Calculated properties

Formula	Symmetry	Case	measured	Method	Remark	Result
MgZn3S4	P3m1	-	-	PET-MAD-S 1.6+D3(BJ) (machine-learned potential)	-	V/N 20.0 Å³ per atom
ZrPt3Si3Ge	Pm	-2% biaxial strain in the (001) plane	-	GGA-PBEsol	-	V/N 15.6 Å³ per atom
rhombohedral Cl1 La1 Lu1 P1	R3m	-	-	GGA-PBEsol	-	calculated density 6.901 g cm⁻³; avg. NN distance rNN 2.738 angstrom; cell parameter a 3.980 angstrom; unit cell dimension c 20.01 angstrom; average of the 6 shortest interatomic distances from the La site 2.957 angstrom
monoclinic C3 Hf1 N3 Ti5	Cm	-	-	PET-OMAD-S (machine-learned potential)	-	V/N 10.0 Å³ per atom
monoclinic Al3 As3 N8	Pm	-	-	SevenNet-l3i5 (machine-learned potential)	-	G_Hill 72.04 GPa; Hill Young's modulus EH 187.2 GPa; ν (Hill average) 0.299; longitudinal wave speed cL in a polycrystal 7.827 km s⁻¹; isotropic aggregate VS 4.187 km s⁻¹; Debye temperature from elastic constants 607.2 K
SrPb2TeO6	Fm-3m	-	-	GGA-PBE	doubtful	direction-averaged hole mass mh (harmonic mean) 2.129 m0
hexagonal bismuth antimonide (BiSb)	P6₃mc	-	-	RPBE	-	average electron speed at the Fermi level 3.741 10⁵ m/s
orthorhombic GeSe	-	-	smallest direct gap 1.21 eV (orthorhombic layered, 300 K, photoreflectance)	LDA (VWN)	-	calculated minimum direct band gap 0.852 eV
tetragonal manganese hafnium germanide (Mn₄Hf₄Ge₇)	I4/mmm	-	-	GGA-PBE	-	cell parameter a 13.42 angstrom; unit cell dimension c 5.218 angstrom
monoclinic Cu1 F1 I2 V1	C2/m	-	-	r²SCAN	doubtful: it includes the strain energy of another functional's geometry	heat of formation -1.05 eV/atom
Cd7S3Se2Te2	Imm2	+1% biaxial strain in the (010) plane, other dimensions held	-	PBE+D3(BJ)	-	CBM effective mass 0.07 m0
tetragonal yttrium lutetium aluminum oxide (YLuAl₂O₆)	I4̄2m	-	-	r²SCAN	-	calculated density 6.923 g cm⁻³; avg. NN distance rNN 1.956 angstrom; cell parameter a 5.179 angstrom; unit cell dimension c 7.401 angstrom; average of the 12 shortest interatomic distances from the Y site 2.613 angstrom